{"compound": "Mo2Se3Te", "space_group": "P3m1", "observed": "Mo2Se3Te (alloy, P63/mmc): optical gap 1.42 eV (1 layer, photoluminescence peak)", "method": "PBEsol0", "computed band gap [eV]": 1.68}
{"compound": "KSbF6", "space_group": "P42/mcm", "system": "at 10 GPa", "method": "PBEsol+D3(BJ)", "reciprocal of the direction-averaged inverse hole effective mass [m₀]": 4.037}
{"compound": "PbSSeZn", "space_group": "P4/mmm, tetragonal", "method": "r²SCAN", "near-Fermi-level density of states (DOS, window half-width ≈ 0.2 eV) [states/eV per atom]": 0.185, "Fermi-surface average of vF [10⁵ m/s]": 7.213}
{"compound": "N3Nb2Zr", "space_group": "P-3m1, trigonal", "method": "r²SCAN", "near-Fermi-level density of states (DOS, window half-width ≈ 0.2 eV) [states/eV per atom]": 0.413}
{"compound": "SnGePb6", "space_group": "P-42m", "system": "+1.5% biaxial strain in the (001) plane", "method": "TPSS", "near-Fermi-level density of states (DOS, window half-width ≈ 0.2 eV) [states/eV per atom]": 0.251}
{"compound": "NdCoAuSi3", "space_group": "P-6m2", "method": "GGA-PBE", "remark": "not the ground state", "computed band gap [eV]": 0.00}
{"compound": "GaS (gallium(II) sulfide)", "system": "sheet, uniaxial strain of +0.8% in the sheet plane, transverse to the shortest primitive vector", "method": "GGA-PBE", "remark": "without LO-TO splitting", "top zone-centre optical mode [1/cm]": 346}
{"compound": "CNbV", "space_group": "P3m1, trigonal", "method": "GGA-PBE", "ρ [g/cc]": 6.851, "avg. NN distance rNN [angstrom]": 2.095, "a-axis lattice constant [angstrom]": 3.027, "lattice constant c [angstrom]": 4.760, "Nb-site bond length averaged over the 3 nearest neighbours [angstrom]": 2.183}
{"compound": "C2PbSi", "space_group": "P63mc, hexagonal", "method": "r²SCAN", "remark": "doubtful: it includes the strain energy of another functional's geometry", "formation energy from the elements [eV per atom]": 0.75}
{"compound": "GeS", "system": "sheet", "method": "rev-vdW-DF2", "average in-plane Young's modulus of the sheet [N/m]": 26.34}
{"compound": "HgNa2O2", "space_group": "I4/mmm, tetragonal", "system": "[100], [001] shear strain component = +3.6%", "method": "GGA-PBE", "remark": "without LO-TO splitting", "top zone-centre optical mode [1/cm]": 595}
{"compound": "PdS6Ta2", "system": "sheet, ε_biax = +3.2% in plane", "method": "CHGNet 0.3.0 (machine-learned potential)", "strain energy Es [meV per atom]": 13.16, "mean in-plane stress (σxx + σyy)/2 (negative in compression) [N/m]": 1.830}